formula & symmetry & case & method & remark & result & expt. \\
\hline
intermetallic W$_{2}$CoAg & Pmm2 & at p = 2 GPa & LDA & - & D(E) averaged from about 0.2 eV below to about 0.2 eV above E$_{F}$ 0.832 states/eV per atom; average Fermi velocity 3.253 10⁵ m/s & - \\
titanium iron rhodium germanide TiFeRhGe & F$\bar{4}$3m & - & PBEsol & without LO-TO splitting & highest phonon wavenumber at q = 0 (without LO–TO splitting) 238 1/cm & - \\
niobium tungsten rhenium sulfide Nb$_{2}$WReS$_{8}$ & Amm2 & - & r²SCAN & - & calculated energy band gap 0.00 eV & - \\
potassium strontium lead iodide K$_{2}$SrPbI$_{6}$ & Fm$\bar{3}$m & with the lattice vectors of K$_{2}$CaPbI$_{6}$ & LDA & - & calculated direct band gap 3.045 eV & - \\
intermetallic Hf$_{3}$Fe$_{4}$In & R$\bar{3}$m & - & PBEsol & - & cell volume per atom 14.6 Å³/atom & - \\
Li3MgIr4Zn4 & Cm & - & WC & doubtful: it includes the strain energy of another functional's geometry & ΔE$_{f}$ -0.17 eV atom⁻¹ & - \\
vanadium nickel telluride VNi$_{2}$Te$_{6}$ & C2/m & at p = 6 GPa & BEEF-vdW & - & D(E) averaged from about 0.2 eV below to about 0.2 eV above E$_{F}$ 0.675 states/eV per atom; spin polarisation of the electronic states near the Fermi level 20.98 %; largest single-site spin moment (m$_{max}$) 1.515 μ_B & - \\
InGeO$_{3}$ & P$\bar{3}$1m & - & HSE06 & - & calculated energy band gap 2.74 eV & - \\
intermetallic VMnFe$_{4}$ & F$\bar{4}$3m & with the lattice vectors of VMoFe$_{4}$ & r²SCAN & doubtful & B$_{0}$ 151 GPa & - \\
intermetallic AuIn$_{2}$Bi & R3m & - & LDA & - & D(E) averaged from about 0.2 eV below to about 0.2 eV above E$_{F}$ 0.400 states/eV per atom; average Fermi velocity 8.781 10⁵ m/s & - \\
intermetallic Rh$_{4}$AuMg$_{3}$ & I4$_{1}$/amd & at p = 5 GPa & PBEsol & - & D(E) averaged from about 0.4 eV below to about 0.4 eV above E$_{F}$ 0.815 states/eV per atom & - \\
intermetallic RuNi$_{3}$Cu$_{3}$Al & R3m & - & r²SCAN & - & cell volume per atom 11.6 Å³/atom & - \\
K2Li2HfS4 & C2/m & - & PBEsol & - & cell volume per atom 20.8 Å³/atom & - \\
barium iron oxide BaFe$_{4}$O$_{7}$ & P6$_{3}$/m & - & TM & not the ground state & D(E) averaged from about 0.4 eV below to about 0.4 eV above E$_{F}$ 0.624 states/eV per atom; spin polarisation of the electronic states near the Fermi level -30.38 %; largest single-site spin moment (m$_{max}$) 3.914 μ_B & - \\
intermetallic Co$_{7}$Au & Fm$\bar{3}$m & - & PBEsol & - & D(E) averaged from about 0.2 eV below to about 0.2 eV above E$_{F}$ 1.196 states/eV per atom; spin polarisation of the electronic states near the Fermi level -77.51 %; largest single-site spin moment (m$_{max}$) 1.636 μ_B & - \\
lutetium gallium oxide LuGaO$_{3}$ & Pm$\bar{3}$m & - & MACE-MPA-0 (machine-learned potential) & - & ΔE$_{f}$ -2.48 eV atom⁻¹ & - \\
intermetallic FePt$_{2}$Ni & P4/mmm & under biaxial strain of -0.75% in the (001) plane & LDA (VWN) & - & D(E) averaged from about 0.2 eV below to about 0.2 eV above E$_{F}$ 1.015 states/eV per atom; average Fermi velocity 2.902 10⁵ m/s; spin polarisation of the electronic states near the Fermi level -56.04 %; largest single-site spin moment (m$_{max}$) 3.082 μ_B & - \\
SnGe3SSe3 & I4mm & - & HSE06 & - & calculated direct band gap 0.692 eV; median optical excitation energy 2.182 eV & - \\
θ-Al$_{2}$Cu & I4/mcm & under biaxial strain of +2.4% in the (100) plane & EAM (force field) & - & ΔE vs. the undeformed cell 11.13 meV per atom; ⟨σ$_{∥}$⟩ (tension positive) 4.783 GPa & - \\
intermetallic Co$_{3}$Cu & P$\bar{6}$m2 & - & WC & - & net magnetization 1.17 Bohr magnetons per atom & - \\
MgCd6Te7 & R3m & - & PBEsol & - & ΔE$_{f}$ -0.44 eV atom⁻¹ & - \\
Mo2FeB2 & P4/mbm & +2.4% biaxial strain in the (110) plane & SevenNet-l3i5 (machine-learned potential) & - & cell volume per atom 10.8 Å³/atom & unstrained Mo2FeB2 (P4/mbm): volume = 10.60 Å³/atom (diffraction) \\
scandium bismuth selenide Sc$_{4}$BiSe$_{3}$ & I4/mmm & - & HSE06 & - & D(E) averaged from about 0.2 eV below to about 0.2 eV above E$_{F}$ 0.410 states/eV per atom; shear modulus (VRH average) 41.96 GPa; isotropic Young's modulus in the Voigt–Reuss–Hill (VRH) scheme 107.4 GPa; C$_{11}$ 182.2 GPa; C$_{12}$ 31.06 GPa; C$_{13}$ 27.54 GPa & - \\
Mn$_{6}$S$_{4}$SeTe & Cm & with the lattice vectors of Cd$_{6}$S$_{4}$SeTe & HSE06 & - & net magnetization 2.50 Bohr magnetons per atom & - \\
L12 TiRh$_{3}$ & - & under biaxial strain of +3.6% in the (110) plane & r²SCAN & doubtful: the k-mesh, or the interpolation on it, may be too coarse & D(E) averaged from about 0.2 eV below to about 0.2 eV above E$_{F}$ 0.965 states/eV per atom & - \\
Be$_{2}$SnGePAs$_{3}$ & P1 & at p = 0.5 GPa & r²SCAN & - & cell volume per atom 20.3 Å³/atom & - \\
copper vanadium fluoride CuVF$_{6}$ & R$\bar{3}$ & - & PBEsol & - & calculated direct band gap 0.342 eV & - \\
NbIr2Co & Amm2 & - & PET-OMat-S (machine-learned potential) & - & ΔE$_{f}$ -0.45 eV atom⁻¹ & - \\
ZrGeO4 & I41/a & +6.75% shear strain between [100] and [001] & r²SCAN & doubtful & reciprocal of the direction-averaged inverse hole effective mass 1.300 m₀ & - \\
NbPt5Zn2 & I4/mmm & -3% biaxial strain in the (001) plane & MACE-MPA-0 (machine-learned potential) & - & cell volume per atom 15.0 Å³/atom & - \\
intermetallic ScZrBi & I4/mmm & -4.5% biaxial (110) strain at constant perpendicular cell length & revTPSS & - & D(E) averaged from about 0.2 eV below to about 0.2 eV above E$_{F}$ 0.950 states/eV per atom & - \\
thallium rubidium potassium chloride TlRbK$_{2}$Cl$_{4}$ & P2/m & - & AM05 & - & ΔE$_{f}$ -1.82 eV atom⁻¹ & - \\